* Mg$_{2}$Pb (Fm$\bar{3}$m, cubic): HSE06+D3 T$_{D}$ 280 K; vs experimental value: Debye temperature = 275 K (from elastic constants, from measured elastic constants)
* Ni$_{5}$Pr (P6/mmm, hexagonal): rVV10 (remark: 4f moments left out) spin magnetic moment of Ni 0.37 μB
* zinc-blende BP (F-43m): vdW-DF2 calculated energy gap 1.7 eV; vs experimental value: band gap = 2.0 eV (300 K)
* Bi4O3(BO3)2 (P21/c): RPBE (remark: it relaxed far from the starting structure) volume 16 Å³ per atom; vs experimental value: volume = 13.55 Å³/atom (diffraction)
* Mn$_{3}$O$_{8}$Ta$_{2}$ (I4$_{1}$/a, tetragonal): PBE+U unit cell dimension a 11.432 Å, unit cell dimension c 9.953 Å; vs experimental value: a = 11.213, c = 9.772 Å (tetragonal anion-deficient fluorite-related, single crystal, 100 K, single-crystal XRD)
* C14 Cr$_{2}$Ti: vdW-DF3-opt2 net magnetic moment μ 0.0 Bohr magnetons per atom
* alpha-Cr$_{2}$O$_{3}$: r2SCAN+U unit cell dimension a 4.966 Å, unit cell dimension c 13.635 Å; vs experimental value: a = 4.96, c = 13.59 Å (corundum)
* B20 CoSi (P2$_{1}$3, cubic): MS2 unit cell dimension a 4.382 Å; vs experimental value: a = 4.438 Å (B20 (FeSi type))
* B1 CeN: r2SCAN0 spin magnetic moment of Ce 0.95 μB
* ISSc (Pmmn, orthorhombic), geometry: r2SCAN-rVV10: G0W0 from r2SCAN, plus r2SCAN's shift by spin-orbit coupling calculated energy gap 3.2 eV
* Rh2Si (Pnma): HSE06 hybrid DFT net magnetic moment μ 0.1 Bohr magnetons per atom
* α-Cr: PBE0 calculated energy gap 0.4 eV; vs experimental value: band gap = 0 eV (bcc, a metal, no gap)